Calculated properties

* AlInS<sub>3</sub> (R3m): r²SCAN+D3(BJ) average electron effective mass 0.52 m_e
* SrPbBr2Cl2 (P-4m2): r²SCAN+rVV10 average electron effective mass 0.45 m_e
* Sr2Au2MgO2Se2 (I4/mmm): r²SCAN+D3(BJ)-ATM harmonic average of the effective mass of holes over crystal directions 0.365 m_e
* cristobalite-type PNO (I2<sub>1</sub>2<sub>1</sub>2<sub>1</sub>), (010)-plane biaxial strain: -3%, cell clamped out of plane: r2SCAN E<sub>strain</sub> 16.20 meV/atom, average in-plane stress (tensile positive) -6.678 GPa
* CaLuLiS3 (C2/m): r2SCAN atomic volume 20 Å³/atom
* wurtzite BP (P6<sub>3</sub>mc): r2SCAN a-axis lattice constant 3.191 Å, c 5.296 Å, density 2.972 g/cc, nearest-neighbor distance averaged over all atoms 1.959 Å, min. B–1NN distance 1.959 Å, longest B bond length in the first coordination shell 1.981 Å [experiment: BP (F-43m): density = 2.89 g/cm³]
* HgMg<sub>2</sub>SeTe<sub>2</sub> (Cm), lattice fixed to that of Cd<sub>2</sub>HgSeTe<sub>2</sub>: r²SCAN+rVV10 theoretical direct gap E<sub>g</sub>,dir 1.375 eV
* Si<sub>7</sub>Ge<sub>9</sub> (P3m1), [0001] axis strained uniaxially by +2.4%: r2SCAN mean transverse strain ε<sub>trans</sub> -0.257 %
* zinc-blende BeSe (F-43m), -1.2% biaxial strain in the (111) plane: r2SCAN E<sub>strain</sub> 3.183 meV/atom, average in-plane stress (tensile positive) -2.444 GPa
* TaAgCl<sub>6</sub> (R-3), at 0.5 GPa: PET-OMAD-S (machine-learned potential) atomic volume 24 Å³/atom
* CuRhPt4Al6 (I4/mmm): PET-OMat-S (machine-learned potential) formation energy -0.8 eV/atom
* stannite SnHgCu<sub>2</sub>Se<sub>4</sub>: PBEsol atomic volume 24 Å³/atom [experiment: volume = 24.25 Å³/atom (diffraction)]
* GaIn<sub>2</sub>Al<sub>2</sub>N<sub>5</sub> (R-3m): PBEsol (remark: without LO-TO splitting) ω<sub>max</sub>(Γ) 692 cm-1
* Ti<sub>2</sub>BaKO<sub>6</sub> (Pmm2): r2SCAN atomic volume 13 Å³/atom
* AlGaN2 (P4/mmm), 3 + 3 superlattice: PBEsol average κ<sub>L</sub> at 300 K 14.37 W/(m·K), κ<sub>lat</sub> ⊥ c at 300 K 15.88 W/(m·K), lattice contribution to the c-axis thermal conductivity at 300 K 11.36 W/(m·K), Tr(κ<sub>L</sub>)/3 at 300 K with zero isotopic mass variance 14.43 W/(m·K)
* Ge<sub>3</sub>Se<sub>4</sub>O<sub>2</sub> (P1), (010)-plane biaxial strain: +2.4%, cell clamped out of plane: r2SCAN E<sub>strain</sub> 6.719 meV/atom, average in-plane stress (tensile positive) 1.825 GPa
* RbCs<sub>3</sub>Te<sub>2</sub> (P-4m2), +0.75% biaxial strain parallel to (001): LDA E<sub>strain</sub> 0.345 meV/atom, average in-plane stress (tensile positive) 0.150 GPa
* Hg<sub>2</sub>Cd<sub>3</sub>S<sub>4</sub>Te (Imm2), +3% biaxial strain parallel to (100): r2SCAN lowest zone-center optical phonon frequency (negative if imaginary) 14.27 cm-1
* NaGaS2 (P-3m1): rSCAN formation energy -1.0 eV/atom
* V3Pb (Pm-3n), on the lattice of V3Pt: HSE06 (remark: without LO-TO splitting) ω<sub>max</sub>(Γ) 317 cm-1
* AuKC<sub>2</sub> (P4<sub>2</sub>/mmc): PBEsol theoretical direct gap E<sub>g</sub>,dir 1.865 eV
* Mg2Mo3O8 (P63mc): HSE06 (remark: doubtful: the cells may differ in a second way, such as a distortion that only some of them made, so their differences needn't come from the stated change) formation energy -2.2 eV/atom
* wolframite-type TaGaO<sub>4</sub>, [100] axis strained uniaxially by -1%: r2SCAN (remark: without LO-TO splitting) ω<sub>max</sub>(Γ) 846 cm-1
* InPdRuCd (F-43m): AM05 C<sub>44</sub> 96.40 GPa, ν (Hill average) 0.324, isotropic aggregate V<sub>P</sub> 4.714 km s⁻¹, speed of sound (shear waves, polycrystal) 2.408 km s⁻¹, Debye temperature (elastic) 316.5 K